* PbMgSSe (space group P-4m2, #115): r2SCAN density 4.662 g/cm³, mean distance to the nearest neighbour 2.619 Å, lattice constant a 4.343 Å, lattice constant c 12.94 Å, mean distance from the Pb site to its 4 nearest neighbours 2.893 Å
* Ba₂CdO₃ (space group Immm, #71): HSE06 density 6.619 g/cm³, mean distance to the nearest neighbour 2.502 Å, lattice constant a 3.656 Å, lattice constant b 5.361 Å, lattice constant c 11.14 Å, mean distance from the Ba site to its 6 nearest neighbours 2.698 Å
* RuB (space group Immm, #71): r2SCAN density 9.061 g/cm³, mean distance to the nearest neighbour 1.967 Å, lattice constant a 2.915 Å, lattice constant b 4.935 Å, lattice constant c 5.702 Å, shortest distance from Ru to another atom 2.126 Å
* Ge₃P₄ (space group Fd-3m, #227): r2SCAN density 4.208 g/cm³, mean distance to the nearest neighbour 2.407 Å, lattice constant a 10.26 Å, mean distance from the P site to its 4 nearest neighbours 2.452 Å
* V₆WO₁₂ (space group R-3, #148): r2SCAN density 5.915 g/cm³, mean distance to the nearest neighbour 1.950 Å, lattice constant a 8.935 Å, lattice constant c 8.301 Å, mean distance from the V site to its 6 nearest neighbours 2.023 Å
* Co₂IrAl₃ (space group P4/mmm, #123): r2SCAN density 8.964 g/cm³, mean distance to the nearest neighbour 2.484 Å, lattice constant a 2.905 Å, lattice constant c 8.585 Å, mean distance from the Ir site to its 12 nearest neighbours 2.684 Å
* Al₂TeSeAt₂ (space group P-1, #2): r2SCAN+D3(BJ) density 5.209 g/cm³, mean distance to the nearest neighbour 2.533 Å, lattice constant a 8.095 Å, lattice constant b 8.102 Å, lattice constant c 8.463 Å, mean distance from Se to its 3 nearest neighbours 2.460 Å
* Sr₂HgAs₂ (space group Cmc2₁, #36): HSE06 density 6.034 g/cm³, mean distance to the nearest neighbour 2.888 Å, lattice constant a 4.462 Å, lattice constant b 16.95 Å, lattice constant c 7.649 Å, mean distance from Hg to its 4 nearest neighbours 2.791 Å
* Be3SO2 (space group Cmc21): HSE06 density 2.821 g/cm³, mean distance to the nearest neighbour 1.746 Å, lattice constant a 8.947 Å, lattice constant b 5.046 Å, lattice constant c 4.750 Å, mean distance from O to its 4 nearest neighbours 1.691 Å
* MgHg3S2Se2 (space group R3m): r2SCAN density 8.133 g/cm³, mean distance to the nearest neighbour 2.749 Å, lattice constant a 3.927 Å, lattice constant c 38.89 Å, mean distance from the Hg site to its 6 nearest neighbours 2.816 Å
* In4Al2NAs5 (space group Pm): r2SCAN density 5.186 g/cm³, mean distance to the nearest neighbour 2.400 Å, lattice constant a 7.069 Å, lattice constant b 4.082 Å, lattice constant c 10.01 Å, β of the conventional cell 90.36 °
* MgAgZn₄Al₆ (space group C2/m, #12): r2SCAN density 4.785 g/cm³, mean distance to the nearest neighbour 2.788 Å, lattice constant a 7.993 Å, lattice constant b 8.018 Å, lattice constant c 6.350 Å, β of the conventional cell 108.6 °
* V₂ZnN (space group R-3m, #166): r2SCAN density 6.538 g/cm³, mean distance to the nearest neighbour 2.161 Å, lattice constant a 2.861 Å, lattice constant c 19.48 Å, mean distance from the V site to its 3 nearest neighbours 1.974 Å
* Ta₃W₂Ni (space group P4/mmm, #123): r2SCAN density 16.72 g/cm³, mean distance to the nearest neighbour 2.738 Å, lattice constant a 3.218 Å, lattice constant c 9.293 Å, mean distance from the Ni site to its 8 nearest neighbours 2.711 Å
* Sr₂AlGeP (space group P2₁/m, #11): r2SCAN density 3.763 g/cm³, mean distance to the nearest neighbour 2.708 Å, lattice constant a 6.818 Å, lattice constant b 4.426 Å, lattice constant c 8.973 Å, β of the conventional cell 94.61 °
* PdGa₅ (space group P-62m, #189): r2SCAN density 7.577 g/cm³, mean distance to the nearest neighbour 2.800 Å, lattice constant a 4.997 Å, lattice constant c 4.612 Å, mean distance from the Ga site to its 12 nearest neighbours 2.870 Å
* half-Heusler NbIrSn, +1.6% biaxial strain in the (001) plane: r2SCAN density 11.05 g/cm³, mean distance to the nearest neighbour 2.702 Å, shortest distance from Nb to its first shell of neighbours 2.702 Å, longest distance from Nb to its first shell of neighbours 2.702 Å, strain normal to the (001) plane -1.500 %
* Ba₅Mg (space group P4/mmm, #123): r2SCAN density 3.347 g/cm³, mean distance to the nearest neighbour 4.097 Å, lattice constant a 4.433 Å, lattice constant c 17.95 Å, mean distance from the Ba site to its first shell of neighbours 4.433 Å
* HfS2 (space group P63mc): r2SCAN+D3(BJ) density 5.939 g/cm³, mean distance to the nearest neighbour 2.540 Å, lattice constant a 3.631 Å, lattice constant c 11.88 Å, mean distance from the Hf site to its 6 nearest neighbours 2.541 Å; vs experimental value: HfS2 (hexagonal, P-3m1): density = 6.03 g/cm³ (theoretical density)
* Ca₂Zn₄B₄ON (space group Cmmm, #65): r2SCAN density 4.726 g/cm³, mean distance to the nearest neighbour 1.886 Å, lattice constant a 5.160 Å, lattice constant b 10.93 Å, lattice constant c 5.169 Å, mean distance from the Zn site to its 4 nearest neighbours 2.242 Å
* Cd₅Cu (space group P4/mmm, #123): r2SCAN density 8.818 g/cm³, mean distance to the nearest neighbour 2.922 Å, lattice constant a 3.093 Å, lattice constant c 12.31 Å, mean distance from the Cd site to its 12 nearest neighbours 3.069 Å
* Y₂Mn₂Ga (space group Cmmm, #65): r2SCAN density 6.065 g/cm³, mean distance to the nearest neighbour 2.542 Å, lattice constant a 3.458 Å, lattice constant b 12.86 Å, lattice constant c 4.400 Å, mean distance from the Mn site to its 9 nearest neighbours 2.744 Å
* YB₂C₂ (space group P4/mbm, #127): r2SCAN density 4.378 g/cm³, mean distance to the nearest neighbour 1.752 Å, lattice constant a 5.333 Å, lattice constant c 3.589 Å, mean distance from the Y site to its 16 nearest neighbours 2.713 Å; vs experimental value: a = 5.351, c = 3.561 Å (powder X-ray diffraction)
* LaCuSn (space group F-43m, #216): r2SCAN density 7.000 g/cm³, mean distance to the nearest neighbour 2.914 Å, lattice constant a 6.729 Å, mean distance from the Cu site to its 8 nearest neighbours 2.914 Å
* Ca2MgCrO6 (space group I4/m): PBEsol density 3.942 g/cm³, mean distance to the nearest neighbour 1.951 Å, lattice constant a 5.259 Å, lattice constant c 7.691 Å, mean distance from the Ca site to its 12 nearest neighbours 2.675 Å
* Ca2ICl3 (space group Cm): r2SCAN+D3(BJ) density 2.742 g/cm³, mean distance to the nearest neighbour 2.799 Å, lattice constant a 25.20 Å, lattice constant b 4.194 Å, lattice constant c 7.220 Å, β of the conventional cell 95.75 °
* Ba₅Sb₂OS (space group P4/mmm, #123): HSE06 density 4.947 g/cm³, mean distance to the nearest neighbour 3.059 Å, lattice constant a 5.156 Å, lattice constant c 12.35 Å, mean distance from the S site to its 2 nearest neighbours 3.013 Å
* AlSbF6 (space group C2/m): PBEsol density 3.640 g/cm³, mean distance to the nearest neighbour 1.866 Å, lattice constant a 9.453 Å, lattice constant b 5.661 Å, lattice constant c 5.475 Å, β of the conventional cell 125.1 °
* Ca₂Ir₃As (space group R-3m, #166): r2SCAN density 11.46 g/cm³, mean distance to the nearest neighbour 2.706 Å, lattice constant a 5.511 Å, lattice constant c 12.09 Å, mean distance from the Ir site to its 12 nearest neighbours 2.890 Å
* Ge₅STe₄ (space group C2/m, #12): r2SCAN density 5.974 g/cm³, mean distance to the nearest neighbour 2.862 Å, lattice constant a 13.73 Å, lattice constant b 4.154 Å, lattice constant c 10.13 Å, β of the conventional cell 119.4 °
* GaSbNAs (space group Pmn2₁, #31): r2SCAN density 5.905 g/cm³, mean distance to the nearest neighbour 2.151 Å, lattice constant b 7.322 Å, mean distance from the Sb site to its 3 nearest neighbours 2.314 Å
* InAlB₂N₄ (space group I-42m, #121): r2SCAN density 5.051 g/cm³, mean distance to the nearest neighbour 1.745 Å, lattice constant a 4.080 Å, lattice constant c 8.667 Å, mean distance from the Al site to its 4 nearest neighbours 1.875 Å